Calculated properties

| crystal | symmetry | system | method | remark | result | lab value |
|---|---|---|---|---|---|---|
| Na3ScBr6 | R-3 | - | HSE06 hybrid DFT | - | calculated band gap 4.68 eV | - |
| Na-doped SnS (10^20.7 cm⁻³) grown at 250 °C with an anion share of 1 | - | - | Our DFT code (r2SCAN) | - | log₁₀(p/cm⁻³) 20.70; acceptor ionization energy EA 0.00141 eV | - |
| KRh2P2 | I4/mmm | (001)-oriented surface | DFT (PBE) | - | γ_surf 0.31 J m⁻² | - |
| LiLuO2 | Pnma | - | r2SCAN meta-GGA | - | density 7.53 g/cc; energy above the convex hull of competing phases -27 meV/atom; cohesive energy of the solid 6.04 eV atom⁻¹ | - |
| wurtzite copper(I) iodide | P63mc | - | r2SCAN meta-GGA | - | shear modulus 16 GPa; Young's modulus (Y) 42 GPa | - |
| PbAlF5 | C2/c | - | HSE06 hybrid DFT | - | calculated minimum direct energy gap 6.84 eV | - |
| BaSrPdAg | Pmmn | - | r2SCAN meta-GGA | - | formation enthalpy -0.43 eV atom⁻¹ | - |
| Mg3Zr | Fm-3m | - | r2SCAN meta-GGA | - | net magnetization 0.00 μB per atom | - |
| rocksalt ytterbium monoselenide | Fm-3m | - | r2SCAN+rVV10 | - | density 8.65 g/cc; energy above the convex hull of competing phases -474 meV/atom; cohesive energy of the solid 4.77 eV atom⁻¹; D(EF) 0.47 per eV per atom | - |
| Eu2NH2 | P-3m1 | face: (0 0 1) | r2SCAN, with faces that a learned potential relaxed and DFT didn't | - | E_f (5 nm NP, from slabs relaxed by MLIP, not DFT) -0.771 eV atom⁻¹ | - |
| Cu2B3N3I2 | P321 | - | an optimally tuned hybrid (PBE-based) | - | optimally tuned short-range exact-exchange fraction 28.8 %; spread Ω of the Wannier function used in the optimal tuning 0.55 Å² | - |
| CsBe2BS4 | Ima2 | - | r2SCAN+rVV10 | - | cell volume per atom 22.2 Å3/atom | - |
| ScZrV2Si2 | P4mm | - | r2SCAN meta-GGA | - | calculated band gap 0.00 eV | - |
| LaTeBr | Pnma | - | HSE06 hybrid DFT | - | calculated band gap 1.37 eV | - |
| CuScS2 | P3m1 | - | r2SCAN meta-GGA | - | net magnetization 0.00 μB per atom | - |
| spinel zinc gallate | Fd-3m | - | HSE06 hybrid DFT | - | calculated band gap 4.40 eV | - |
| LaAlSi | P-6m2 | (11-22)-oriented surface | r2SCAN meta-GGA | - | WF 3.55 eV | - |
| Si: silicon with 1 B and 1 Si added, structure 6dae46 | - | - | Our DFT code (PBEsol) | - | E − E_initial 0.00 eV | - |
| Ge grown at 800 °C and doped with Ga to 10^19.7 cm⁻³ | - | - | HSE with exchange set by host (25% Si, 33% Ge) | an upper limit | log₁₀(compensating charge density/cm⁻³) 12 | - |
| ordered BeTe0.5Se0.5 | R3m | - | vdW-DF-cx | - | formation enthalpy -0.56 eV atom⁻¹ | - |
| CsBa3Si4 | P21/m | - | DFT (PBE) | - | density 4.07 g/cc; energy above the convex hull of competing phases 88 meV/atom; cohesive energy of the solid 3.36 eV atom⁻¹; D(EF) 0.45 per eV per atom | - |
| CaNiO3 | R-3 | - | r2SCAN+U | - | cell volume per atom 11.2 Å3/atom | - |
| dimerized surface of HO–Si–Si–H units strained by +1.5% | - | - | r2SCAN ΔSCF with a full core hole | - | shift in 2p binding energy of the Si atom on the left 0.79 eV | - |
| PaRu | Pm-3m | (210)-oriented surface | DFT (PBE) | perhaps lowered by a distortion | γ_surf 1.05 J m⁻² | - |
| Sr2ScSn2 | Cmcm | - | r2SCAN meta-GGA | the magnetic order is undecided | net magnetization 0.21 μB per atom | - |
| N-doped Cu2O (10^15 cm⁻³) grown at 1100 °C with an anion share of 0 | - | - | VASP (PBEsol) | - | acceptor ionization energy EA 0.145 eV | - |
| alpha-quartz SiO2 | P3221 | - | evGW0 | - | calculated band gap 10.15 eV | band gap 9.0 eV (quartz, approximate) |
| Au2IBr | Cmme | - | r2SCAN+rVV10 | - | cell volume per atom 29.6 Å3/atom | - |
| ThFe2GeSi | I4mm | - | r2SCAN meta-GGA | - | density 8.66 g/cc; cohesive energy of the solid 5.25 eV atom⁻¹; D(EF) 0.422 per eV per atom | - |
| 3R-tantalum diselenide | R3m | - | r2SCAN+rVV10 | - | cell volume per atom 22.4 Å3/atom | TaSe2 (P63/mmc): volume 21.58 Å³/atom (diffraction) |
| NaScGe2O6 | C2/c | - | r2SCAN meta-GGA | - | net magnetization 0.00 μB per atom | - |
| delafossite CuRhO2 | - | - | HSE06 hybrid DFT | - | calculated minimum direct energy gap 3.01 eV | - |